DFT-PBE run on Ba3SrBi2 intermetallic (Immm), (010) biaxial strain, ε = -0.75% finished: mean density of states in a window of roughly ±0.2 eV centred on EF = 0.493 states/eV per atom, strain energy Es = 0.863 meV per atom, average in-plane normal stress (+ tensile, − compressive) = -0.370 GPa
rVV10 run on W3MoO8 (tungsten molybdenum oxide) (P-6m2) finished: E_form = -2.02 eV/atom
revPBE run on LiAuO (Cmme) finished: calculated Eg = 1.39 eV
PBE+U run on GdFe9Ge2 (gadolinium iron germanide) (I4_1/amd) finished: maximum local spin moment = 7.040 Bohr magnetons
SevenNet-l3i5 (machine-learned potential) run on rutile CoF2, (001) biaxial strain, ε = +0.8% finished: softest optical mode frequency at q = 0 (negative if unstable) = 64.43 1/cm
CHGNet 0.3.0 (machine-learned potential) run on wurtzite CuH, (10-10) biaxial strain, ε = -1% finished: strain energy Es = 0.364 meV per atom, average in-plane normal stress (+ tensile, − compressive) = -0.603 GPa
HSE06@PBE run on GaN (gallium nitride), (0001) biaxial strain, ε = +3% finished: calculated Eg = 2.48 eV; vs measured: unstrained GaN (P63mc): band gap 3.4 eV (bulk)
DFT-PBEsol run on Sb3GaSe4Te2, sheet, +1% biaxial strain in its plane (remark: doubtful) finished: electron affinity χ = 4.67 eV
rigid-ion Morse (force field) run on Ba2ZrTiO6 (P4/mmm), -2.4% biaxial strain in the (110) plane finished: cell volume per atom = 13.4 A^3/atom
DFT-PBEsol run on cubic ZnS, (001) biaxial strain, ε = +2% finished: calculated smallest direct gap = 2.041 eV; vs measured: unstrained ZnS (β, F-43m): band gap 3.6 eV (0 K)
AM05 run on PdCoOS (R3m) finished: cell volume per atom = 12.6 A^3/atom
DFT-PBEsol run on ScCdInO4 (scandium cadmium indium oxide) (R3m), at 5 GPa finished: lattice parameter along the a axis = 3.420 Å, c-axis lattice parameter = 27.54 Å, density = 6.004 g/cc, average distance from each atom to its closest neighbor = 2.085 Å, shortest center-to-vertex distance in the Cd coordination polyhedron = 2.141 Å, maximum first-shell bond length around cadmium = 2.162 Å
PET-MAD-S 1.6 (machine-learned potential) run on GeSb2Se4 (I-4m2) (remark: without LO-TO splitting) finished: top zone-centre optical mode = 138 1/cm
PBE0@PBE run on Cs2AgInCl6 double perovskite, at 1.5 GPa finished: calculated Eg = 3.07 eV
DFT (LDA) run on CSi3 (P3m1) finished: polycrystalline transverse sound velocity = 4.731 km/s, θD from the mean sound velocity = 647.5 K
DFT-PBEsol run on TiN (titanium nitride) finished: cell volume per atom = 9.3 A^3/atom; vs measured: volume 9.51 Å³/atom (diffraction)